Simulation summary

When Ti3ReCo2 (P4/mmm) is calculated with r²SCAN (remark: without LO-TO splitting), the highest Γ-point phonon frequency is 330 1/cm.

As measured, unstrained AgGaS2 (I-42d) has a highest zone-centre phonon of 368 cm⁻¹ (a transverse E mode). We ran r²SCAN on chalcopyrite AgGaS2 (I-42d) (-3% biaxial strain in the (110) plane) (remark: without LO-TO splitting) and found that its highest Γ-point phonon frequency is 379 1/cm.

When CsRbCaBrI3 (Imm2) is calculated with LDA (remark: without LO-TO splitting), the highest Γ-point phonon frequency is 248 1/cm.

When SrAuCuGe2 (I-4m2) is calculated with HSE06 (remark: without LO-TO splitting), the highest Γ-point phonon frequency is 222 1/cm.

When GdSnN (P4/nmm) (at 1 GPa) is calculated with PBEsol (remark: without LO-TO splitting), the highest Γ-point phonon frequency is 533 1/cm.

We ran r²SCAN on double perovskite Ba2YSbO6 (Fm-3m) (remark: without LO-TO splitting) and found that its highest Γ-point phonon frequency is 768 1/cm.

When SnS2 (P-3m1) is measured, the highest zone-centre phonon is 339 cm⁻¹ (single crystal, room-temperature far-infrared reflectivity). When berndtite (SnS2) (P-3m1) is calculated with r2SCAN+D3(BJ) (remark: without LO-TO splitting), the highest Γ-point phonon frequency is 345 1/cm.

We ran PBEsol on Co5Pt (Cmmm) (remark: without LO-TO splitting) and found that its highest Γ-point phonon frequency is 276 1/cm.

When Mn3Pb (Fm-3m) (on the lattice of Mn3Ge) is calculated with MACE-MPA-0 (machine-learned potential) (remark: without LO-TO splitting), the highest Γ-point phonon frequency is 301 1/cm.

When Na3TaS4 (P-43m) is calculated with PET-MAD-S 1.6 (machine-learned potential) (remark: without LO-TO splitting), the highest Γ-point phonon frequency is 420 1/cm.

We ran PBEsol on BaWSe4 (I41/amd) (biaxial ε∥ = +1%, (001) plane) (remark: without LO-TO splitting) and found that its highest Γ-point phonon frequency is 317 1/cm.

When Mg4Te3O (P-43m) is calculated with SevenNet-0 (machine-learned potential) (remark: without LO-TO splitting), the highest Γ-point phonon frequency is 344 1/cm.

We ran PET-MAD-S 1.6 (machine-learned potential) on Zr2BiSb (R3m) (under uniaxial strain of -2.25% in the [0001] direction) (remark: without LO-TO splitting) and found that its highest Γ-point phonon frequency is 210 1/cm.

We ran r²SCAN on chalcopyrite CuInTe2 (shear strain of +1.8% between the [110] and [001] directions) (remark: without LO-TO splitting) and found that its highest Γ-point phonon frequency is 171 1/cm.

We ran PBEsol on Sn2O3 (P21/c) (-2.25% biaxial strain in the (001) plane, other dimensions held) (remark: without LO-TO splitting) and found that its highest Γ-point phonon frequency is 659 1/cm.

We ran r²SCAN on TiZn (P4/nmm) (with the lattice vectors of TiAg) (remark: without LO-TO splitting) and found that its highest Γ-point phonon frequency is 227 1/cm.